The (110) surface of MgPt2Al (P4/mmm) (6.1 Å film) was studied in DFT-HSE06, where its electronic DOS in a window of about ±0.2 eV centered on the Fermi energy equals 0.357 states/eV per atom.
Within DFT-r2SCAN, the (100) facet of YZrAs (I4/mmm, no. 139) (thickness t = 4.0 Å) is found to have a mean nearest-neighbour distance of 2.842 Å, a slab thickness between the outermost nuclei of 2.722 Å and a shortest interatomic distance d_min of 2.832 Å.
A nickel-on-copper substitution (Ni_Cu) in V4AuCuC2 (P-6m2, no. 187) (1 of 4 replaced) was studied in r2SCAN+rVV10, where its electronic DOS in a window of about ±0.4 eV centered on the Fermi energy equals 0.637 states/eV per atom.
The (11-20) facet of LaNiO6I (P312, no. 149) (thickness t = 10.4 Å) was studied in DFT (LDA), where its highest spin moment of any atom equals 0.729 μ_B.
Within DFT-PBEsol, the (100) facet of HfCrSi (Pnma, no. 62) (thickness t = 13.3 Å) is found to have an electronic DOS in a window of about ±0.2 eV centered on the Fermi energy of 0.618 states/eV per atom, a DOS spin polarization near E_F of 8.91 % and a highest spin moment of any atom of 2.680 μ_B.
MgHg2SSe2 (Cmc2_1, no. 36) was studied in DFT-HSE06, where its ΔH_f equals -0.69 eV atom⁻¹.
Os4Ga (I4/m, no. 87) was studied in WC, where its calculated band gap E_g equals 0.00 eV.
A phosphorus-on-selenium substitution (PSe) (next to 3 Zr) in HfZrS2Se2 (P2/m, no. 10) (1 of 8 replaced) was studied in rVV10 (remark: doubtful), where its substitution energy E_sub equals 1.83 eV.
Within DFT (LDA), a neutral Pd vacancy in Sr2PdAl (R3m) (28-atom cell, from the pure elements) (remark: doubtful: it includes the strain energy of another functional's geometry) is found to have an E_form of 2.32 eV.
The (101) surface of AuCuIn4 (P4/mmm) (14.8 Å film) was studied in MACE-MPA-0 (machine-learned potential), where its surface energy γ equals 0.52 J/m2.
Sr2Au2Sb (Immm, no. 71) was studied in DFT-r2SCAN, where its volume per atom equals 27.6 Å^3/atom.
A free-standing 2D crystal of ZrSn4S10 (C2/m, no. 12) (number of layers: 1) was studied in r2SCAN+D3(BJ), where its hole effective mass (harmonic mean over directions) equals 0.387 m0.
A sheet of In5Ga3Te4Se4 (Cm) (2 layers) was studied in HSE06+D3(BJ), where its calculated lowest direct bandgap equals 1.405 eV.
The (110) facet of FePtCu2 (P4mm, no. 99) (thickness t = 5.7 Å) was studied in DFT-PBEsol, where its magnetic moment equals 0.81 μB/atom.
Within DFT-r2SCAN, a free-standing 2D crystal of silicon ditelluride is found to have an ionization potential (IP) of 5.41 eV.
The (111) facet of CrIr3 (Pm-3m, no. 221) (thickness t = 8.7 Å) was studied in mBEEF (remark: doubtful), where its work function Φ equals 5.41 eV.
Within DFT-r2SCAN, Be substituting for Pt in fluorite-type PtSn2 (Fm-3m) (1 in 8) is found to have an electronic DOS in a window of about ±0.4 eV centered on the Fermi energy of 0.332 states/eV per atom.
Within DFT-PBEsol, the (100) facet of Ir4CuGa3 (I4/mmm, no. 139) (thickness t = 10.6 Å) is found to have a work function Φ of 5.17 eV.
Within DFT-HSE06, the (110) surface of V5Mo4Rh (P4/mmm) (8.6 Å film) (remark: doubtful: it includes the strain energy of another functional's geometry) is found to have a surface energy γ of 2.90 J/m2.
The (010) facet of gadolinium monosilicide (Pnma, no. 62) (thickness t = 3.8 Å) was studied in PBEsol+SOC, where its highest spin moment of any atom equals 6.738 μ_B and its magnitude of the largest atomic orbital magnetic moment equals 0.121 μ_B.
Within MACE-MPA-0 (machine-learned potential), thortveitite-type indium disilicate is found to have a volume per atom of 12.4 Å^3/atom. In experiments on it, the volume is 11.89 Å³/atom (300 K, diffraction).
Within DFT-r2SCAN, a cobalt-on-iron substitution (CoFe) in LiNbFeSn (F-43m, no. 216) (1 of 8 replaced) (remark: doubtful) is found to have an a-axis lattice constant of 6.142 Å, an avg. dopant–NN distance (8 neighbors) of 2.668 Å and a ΔV/V (per-atom volumes) of 1.126 %.
Within optB88-vdW, Cd substituting for Ti in AlB2-type TiB2 (P6/mmm) (1 in 8) (remark: doubtful: it includes the strain energy of another functional's geometry) is found to have a substitution energy E_sub of 6.69 eV.
Li2Mn2TiSe6 (P-31m, no. 162) was studied in r2SCAN+rVV10, where its magnetic moment equals 0.73 μB/atom.